First-principles data

- orthorhombic Ba1 O4 U1(010) slab (Pbcm): r2SCAN meta-GGA surface energy per unit area 0.87 J m⁻²
- orthorhombic Co1 Ga1 Mn2 (Imm2): r2SCAN meta-GGA (remark: the magnetic order is undecided) maximum on-site magnetic moment 3.53 Bohr magnetons, spontaneous magnetization 0.00 T, magnitude of the spin polarisation of the Fermi-level density of states 0.00 %, energetic preference for ferromagnetism over the lowest-lying alternative ordering -98 meV per magnetic atom [observed: Co1 Ga1 Mn2 (F-43m): saturation moment per atom 0.5125 μB (polycrystal, 5 K, SQUID VSM magnetisation)]
- FeGa (R-3m): r2SCAN meta-GGA formation energy from the elements -0.10 eV/atom
- rhombohedral Hg1 K3 Pd8(0001) slab (R3m): r2SCAN+rVV10 surface energy per unit area 0.91 J m⁻²
- tetragonal Ni1 Zr3 (I-42m): r2SCAN meta-GGA density 7.02 g/cm3, signed distance to the hull of all other phases (positive above) 53 meV per atom, cohesive energy (E<sub>coh</sub>) 5.61 eV/atom, electronic density of states at the Fermi level N(E<sub>F</sub>) 1.18 per eV per atom
- triclinic In4 O12 Sn3 (P-1): the study of doping limits (r2SCAN, against HSE06's band edges) n-type doping limit below the CBM -0.70 eV, p-type doping limit relative to the valence band maximum 2.21 eV
- Li2MgB4C4 (C2/m), (001) surface: r2SCAN+rVV10 (remark: a learned potential puts a cut that couldn't be used 0.17 J/m² lower) VBM depth below vacuum (semi-local functional) 3.99 eV, EA (semi-local DFT) 2.67 eV
- Cu2BeGeS4 (I-42m), (112) surface: r2SCAN meta-GGA (remark: may be polar) surface energy per unit area 0.55 J m⁻²
- rhombohedral Mo2 O11 Ta2 (R-3m): r2SCAN meta-GGA magnetic moment 0.00 μB per atom
- triclinic Mg1 O6 V3 (P1): r2SCAN+U maximum on-site magnetic moment 1.47 Bohr magnetons, spontaneous magnetization 0.52 T, energetic preference for ferromagnetism over the lowest-lying alternative ordering 2 meV per magnetic atom
- triclinic La7 Li1 Ni8 O32 (P1): HSE06 hybrid DFT V/N 13.0 Å³ per atom
- Cu2GeTeS2 (Imm2), interstitial H: the study of a defect (r2SCAN, against HSE06's band edges) defect formation energy at mid-gap under the most favorable growth conditions 1.57 eV
- orthorhombic P2 Pt1 (Pnnm): r2SCAN meta-GGA calculated energy gap 0.17 eV
- orthorhombic Ga1 N7 Sc7 (Cmcm): r2SCAN meta-GGA V/N 12.0 Å³ per atom
- tetragonal Al3 Be2 Li3 S10 Zn2 (I-42d): r2SCAN meta-GGA m*<sub>DOS</sub>,e 0.42 m_e, density of states effective mass of holes m<sub>dh</sub> 1.65 m_e, minimum interband spacing to the next-higher band over near-edge electron states 0.00 eV, lightest principal electron mass 0.36 m_e, electron effective mass in the heaviest direction 0.58 m_e, magnitude of the exchange splitting of the conduction band edge 0.00 eV
- hexagonal Cs2 In5 Pd3 Rb1 (P-6m2): r2SCAN+rVV10 average surface energy of the equilibrium crystal shape 0.18 J m⁻², relative area of the most exposed facet family in the Wulff construction 71 %, degree of flatness of the equilibrium particle shape 4.96, elongation of the equilibrium crystal habit 1, 5 nm particle formation energy -0.259 eV/atom
- CaFe2Si2 (I4/mmm): r2SCAN meta-GGA maximum on-site magnetic moment 2.35 Bohr magnetons, spontaneous magnetization 0.00 T, magnitude of the spin polarisation of the Fermi-level density of states 0.00 %, energetic preference for ferromagnetism over the lowest-lying alternative ordering -7 meV per magnetic atom
- CuSi2P3 (Cc), (101) surface: r2SCAN meta-GGA surface energy per unit area 0.93 J m⁻²
- monoclinic Co12 Cu2 Pd1 (C2/m): r2SCAN meta-GGA compression modulus 203 GPa
- tetragonal As5 Si5 Ti4 W1(001) slab (P4/n), slab: large: RPBE DFT-RPBE adsorption energy E<sub>ads</sub> of H -0.04 eV, ΔE<sub>ads</sub>(OH) at the RPBE level 0.13 eV, relative adsorption energy E<sub>ad</sub>(H) − E<sub>ad</sub>(OH) at the RPBE level -0.17 eV
- tetragonal Ba1 Mo1 O3 (P4/mmm): r2SCAN+U magnetic moment 0.00 μB per atom
- triclinic Mg24 N24 Ru1 Ti5 (P1): r2SCANh formation energy from the elements -1.07 eV/atom
- tetragonal ordered Hg<sub>0.2</sub>Cd<sub>0.8</sub>O (I4/m): r2SCAN meta-GGA (remark: 99% if the elements aren't told apart) relative area of the most exposed facet family in the Wulff construction 67 %
- monoclinic C3 Se6 Zr7 (C2/m): r2SCAN meta-GGA modulus of rigidity 74 GPa, Young's modulus E 182 GPa
- orthorhombic Ca1 Ga1 (Pnma): r2SCAN meta-GGA density 3.49 g/cm3, signed distance to the hull of all other phases (positive above) 1 meV per atom, cohesive energy (E<sub>coh</sub>) 3.00 eV/atom, electronic density of states at the Fermi level N(E<sub>F</sub>) 0.55 per eV per atom
- monoclinic ordered KIn<sub>0.5</sub>Ga<sub>0.5</sub>S<sub>2</sub> (C2/c): r2SCAN meta-GGA modulus of rigidity 15 GPa, Young's modulus E 38 GPa
- Y2MoO6 (P2/c): r2SCAN+U V/N 12.4 Å³ per atom [observed: Y2MoO6 (C2/c): volume 12.70 Å³/atom (diffraction)]
- monoclinic Bi10 Cu12 Gd1 S36 Sc1 Sr12(10-1) slab (Pm): r2SCAN meta-GGA (remark: may be polar) surface energy per unit area 0.54 J m⁻²
- monoclinic Bi8 Ni4 Pb4 Tl1(010) slab (P2<sub>1</sub>): r2SCAN meta-GGA hydrogen adsorption energy calculated with the r²SCAN functional 0.44 eV
- cubic Li1 Rh1 Zn2 (Fm-3m): r2SCAN with the RPA's correction mean energy of a vacancy set including the random-phase approximation correction 1.18 eV
- antifluorite Mg2Sn (Fm-3m): HSE06 hybrid DFT calculated energy gap 0.22 eV [observed: band gap 0.35 eV (antifluorite, at 0 K)]
- monoclinic Ni1 S4 Th2 (P2<sub>1</sub>): HSE06 hybrid DFT calculated energy gap 1.66 eV